Simulation summary

MgPb3Se2Te2 [R3m, no. 160], +2% biaxial strain parallel to (10-10), zero out-of-plane strain | SevenNet-0 (machine-learned potential) (remark: without LO-TO splitting) | highest zone-center phonon 195 cm-1
Hg3Mg2Se3Te2 [R3m, no. 160] | r2SCAN (remark: without LO-TO splitting) | highest zone-center phonon 306 cm-1
HfS2Te2W [P-6m2, no. 187] | rev-vdW-DF2 (remark: without LO-TO splitting) | highest zone-center phonon 365 cm-1
PbMg3SSe3 [Pmm2] | PET-OMat-S (machine-learned potential) (remark: without LO-TO splitting) | highest zone-center phonon 301 cm-1
CdMgSTe [P3m1, no. 156] | HSEsol (remark: without LO-TO splitting) | highest zone-center phonon 353 cm-1
AsIrO4 [I4_1md, no. 109] | r2SCAN (remark: without LO-TO splitting) | highest zone-center phonon 837 cm-1
2H-TaS2 [P63/mmc] | BEEF-vdW (remark: without LO-TO splitting) | highest zone-center phonon 386 cm-1 [measured: highest zone-centre phonon = 400 cm⁻¹ (2H, Raman spectroscopy)]
defect chalcopyrite Ga2Te4Zn | r2SCAN (remark: without LO-TO splitting) | highest zone-center phonon 213 cm-1
RbPtO6I [P312] | PBEsol (remark: without LO-TO splitting) | highest zone-center phonon 645 cm-1
Al5P2As2Bi [R3m], -0.5% biaxial strain in the (0001) plane | r2SCAN (remark: without LO-TO splitting) | highest zone-center phonon 442 cm-1
GeInTe2 [R-3m, no. 166] | LDA (remark: without LO-TO splitting) | highest zone-center phonon 150 cm-1
TaHfC2 [R3m] | PBEsol (remark: without LO-TO splitting) | highest zone-center phonon 700 cm-1
Al4As4SZn [R3m, no. 160] | PET-OMat-S (machine-learned potential) (remark: without LO-TO splitting) | highest zone-center phonon 436 cm-1
Ag2BaCaCu2 [P-3m1, no. 164] | PBEsol (remark: without LO-TO splitting) | highest zone-center phonon 191 cm-1
Mg3N2 [P6_3/mmc, no. 194], -1.5% equibiaxial strain in (0001) | PBEsol (remark: without LO-TO splitting) | highest zone-center phonon 670 cm-1
AgCaMgY [F-43m, no. 216] | HSE06 (remark: without LO-TO splitting) | highest zone-center phonon 220 cm-1